How well do first-principles methods describe C8H8ClCuN2 (P-1)?

Volume: lab: 11.36 Å³/atom (295 K, diffraction) | calculated: r2SCAN+rVV10 10.56 Å³/atom